formula	symmetry	case	measured	theory	remark	energy of formation [eV/atom]
TiNb2Ba3O9	#164	-	-	MACE-MPA-0 (machine-learned potential)	-	-3.03
Cr2MoVC2	#6	-	-	DFT (PBEsol)	-	-0.28
IrTaTi2	#40	-	-	DFT (r2SCAN)	-	-0.61
IrRu5	#123	-	-	DFT (r2SCAN)	-	0.07
CaMg2BN3	I4/mmm	-	-	PET-OMAD-S (machine-learned potential)	-	-0.94
GaZn3Cu4Ba2	#115	-	-	mBEEF	doubtful: it includes the strain energy of another functional's geometry	-0.15
Zn4ScZr	#186	-	-	hybrid DFT (HSE06)	-	-0.28
SnCaSb2	#122	-	-	PBEsol+D3(BJ)	doubtful: it includes the strain energy of another functional's geometry	-0.24
SnMgPb3Se5	#166	R-3m atomic arrangement with 33% mixed pairs	-	DFT (PBEsol)	-	-0.64
YSbS	#129	-	-	DFT (PBEsol)	-	-1.48
Pt2SnWS8	#12	-	-	DFT-LDA	doubtful: it includes the strain energy of another functional's geometry	-0.46
Ca2SiSe4	Cmmm	-	-	DFT (r2SCAN)	-	-1.34
PdSrBr6	#148	-	-	hybrid DFT (HSE06)	-	-1.02
AlCo2Fe	#123	-	AlCo2Fe (alloy, Pm-3m): formation enthalpy = -90 kJ/mol (298 K, high-temperature direct synthesis calorimetry)	MACE-MPA-0 (machine-learned potential)	-	-0.31
chalcopyrite InAgS2	#122	-	-	DFT (r2SCAN)	-	-0.58
RbSbSeTe	R3m	-	-	RPA@r2SCAN	-	-0.66
AlNi6Ti	#25	-	-	DFT-LDA	doubtful: it includes the strain energy of another functional's geometry	-0.43
Cu4CaP2	#166	-	-	vdW-DF3-opt2	-	-0.43
TiSnSe3Te	#8	-	-	hybrid DFT (HSE06)	doubtful: it includes the strain energy of another functional's geometry	-0.69
SnNbTi2	#131	-	-	TM	doubtful: it includes the strain energy of another functional's geometry	-0.35
Al2Co8MoTa	#156	-	-	DFT-LDA	doubtful: it includes the strain energy of another functional's geometry	-0.24
Os2Ni9As	P4/mmm	-	-	DFT (r2SCAN)	-	0.13
Bi2Ba4S	#139	-	-	DFT-LDA	doubtful: it includes the strain energy of another functional's geometry	-1.21
MnLiCs2I6	#164	-	-	PET-OMat-S (machine-learned potential)	-	-1.16